Task: estimate the DFT (r2SCAN) result for AgLi2F4 [C2/c].
Answer: largest atomic moment 0.57 μB, magnetisation 0.00 T and lead of parallel spins over the best other order -3 meV per magnetic atom

Q: What does hybrid DFT (HSE06) give for Fe4Bi2O9 [Pbam]?
A: The largest atomic moment is 3.99 μB, the magnetisation is 0.00 T and the lead of parallel spins over the best other order is -186 meV per magnetic atom.
Experimentally, it has an ordered moment of 3.52 μB (single crystal, for Fe, 15 K, single-crystal neutron diffraction).

Q: What does DFT (r2SCAN) give for SrGdNiO4 [I4mm] (remark: the magnetic order is undecided)?
A: The largest atomic moment is 6.87 μB, the magnetisation is 0.00 T, the size of the spin polarisation at Fermi level is 0.00 % and the lead of parallel spins over the best other order is -1 meV per magnetic atom.

Task: estimate the r²SCAN+U result for alpha-diiron trioxide.
Answer: largest atomic moment 3.89 μB, magnetisation 0.00 T and lead of parallel spins over the best other order -254 meV per magnetic atom
In the lab, it shows an ordered moment of 5 μB (α, corundum, for Fe) and a saturation magnetisation of 0.00314 T (hematite, weak moment from spin canting).

Task: estimate the DFT (r2SCAN) result for CoCs2O3 [Cmce].
Answer: largest atomic moment 2.77 μB, magnetisation 0.00 T and lead of parallel spins over the best other order -297 meV per magnetic atom

Task: estimate the DFT (r2SCAN) result for Mo2ScO6 [P42/mnm].
Answer: largest atomic moment 0.85 μB, magnetisation 0.34 T, size of the spin polarisation at Fermi level 100 % and lead of parallel spins over the best other order 34 meV per magnetic atom

Q: What does DFT (r2SCAN) give for Mn3CoSi4 [R3]?
A: The largest atomic moment is 2.11 μB, the magnetisation is 0.79 T, the size of the spin polarisation at Fermi level is 57 % and the lead of parallel spins over the best other order is 34 meV per magnetic atom.

Q: What does DFT (r2SCAN) give for La5Si3 [P63/mcm]?
A: The largest atomic moment is 0.21 μB, the magnetisation is 0.12 T, the size of the spin polarisation at Fermi level is 35 % and the lead of parallel spins over the best other order is 17 meV per magnetic atom.

Task: estimate the DFT (r2SCAN) result for RhMnLaSi2 [I-4m2].
Answer: largest atomic moment 3.39 μB, magnetisation 0.00 T, size of the spin polarisation at Fermi level 0.00 % and lead of parallel spins over the best other order -64 meV per magnetic atom

Q: What does DFT (r2SCAN) give for Sc2Co2O3Se2 [Immm] (remark: the magnetic order is undecided)?
A: The largest atomic moment is 2.35 μB and the magnetisation is 0.50 T.

Task: estimate the r²SCAN+U result for Y5V2O12 [P-1].
Answer: largest atomic moment 0.40 μB, magnetisation 0.00 T and lead of parallel spins over the best other order -4 meV per magnetic atom

Task: estimate the r²SCAN+U result for Ti4Fe6O15 [P-1] (remark: the magnetic order is undecided).
Answer: largest atomic moment 3.92 μB, magnetisation 0.71 T and lead of parallel spins over the best other order -50 meV per magnetic atom

Q: What does DFT (r2SCAN) give for CoMn3P4 [Pm]?
A: The largest atomic moment is 2.36 μB, the magnetisation is 0.00 T, the size of the spin polarisation at Fermi level is 0.00 % and the lead of parallel spins over the best other order is -29 meV per magnetic atom.

Task: estimate the DFT (r2SCAN) result for Fe4Al3Ge [Pmmm].
Answer: largest atomic moment 2.50 μB, magnetisation 0.00 T, size of the spin polarisation at Fermi level 0.00 % and lead of parallel spins over the best other order -84 meV per magnetic atom

Q: What does DFT (r2SCAN) give for L12 Zn3Ti?
A: The largest atomic moment is 0.70 μB, the magnetisation is 0.00 T, the size of the spin polarisation at Fermi level is 0.00 % and the lead of parallel spins over the best other order is -26 meV per magnetic atom.

Q: What does r²SCAN+U+rVV10 give for NH10Fe3S2O14 [C2]?
A: The largest atomic moment is 4.03 μB, the magnetisation is 0.00 T and the lead of parallel spins over the best other order is -80 meV per magnetic atom.

Q: What does DFT (r2SCAN) give for L21 AlMnRh2?
A: The largest atomic moment is 3.88 μB, the magnetisation is 0.00 T, the size of the spin polarisation at Fermi level is 0.00 % and the lead of parallel spins over the best other order is -20 meV per magnetic atom.

Task: estimate the DFT (r2SCAN) result for C15 Co2Hf.
Answer: largest atomic moment 1.34 μB, magnetisation 0.58 T, size of the spin polarisation at Fermi level 8 % and lead of parallel spins over the best other order 70 meV per magnetic atom

Q: What does DFT (r2SCAN) give for CsCl-type RuTa?
A: The largest atomic moment is 0.51 μB, the magnetisation is 0.20 T, the size of the spin polarisation at Fermi level is 59 % and the lead of parallel spins over the best other order is 4.6 meV per magnetic atom.

Q: What does DFT (r2SCAN) give for Al4FeTb [P21/m] (remark: 4f moments left out)?
A: The largest atomic moment is 1.87 μB, the magnetisation is 0.00 T, the size of the spin polarisation at Fermi level is 0.00 % and the lead of parallel spins over the best other order is -73.3 meV per magnetic atom.

Task: estimate the DFT (r2SCAN) result for Cu2SrO3 [Cmmm].
Answer: largest atomic moment 0.51 μB, magnetisation 0.00 T and lead of parallel spins over the best other order -105 meV per magnetic atom

Q: What does hybrid DFT (HSE06) give for VGa4O8 [C2/m] (remark: the magnetic order is undecided)?
A: The largest atomic moment is 0.80 μB, the magnetisation is 0.08 T and the lead of parallel spins over the best other order is 0.0 meV per magnetic atom.

Task: estimate the DFT (r2SCAN) result for Y12Co6Ag [Im-3].
Answer: largest atomic moment 0.91 μB, magnetisation 0.02 T, size of the spin polarisation at Fermi level 38 % and lead of parallel spins over the best other order 10 meV per magnetic atom

Q: What does DFT (r2SCAN) give for Nb2FeBa3O9 [P-3m1] (remark: the magnetic order is undecided)?
A: The largest atomic moment is 3.59 μB, the magnetisation is 0.23 T and the lead of parallel spins over the best other order is 0.0 meV per magnetic atom.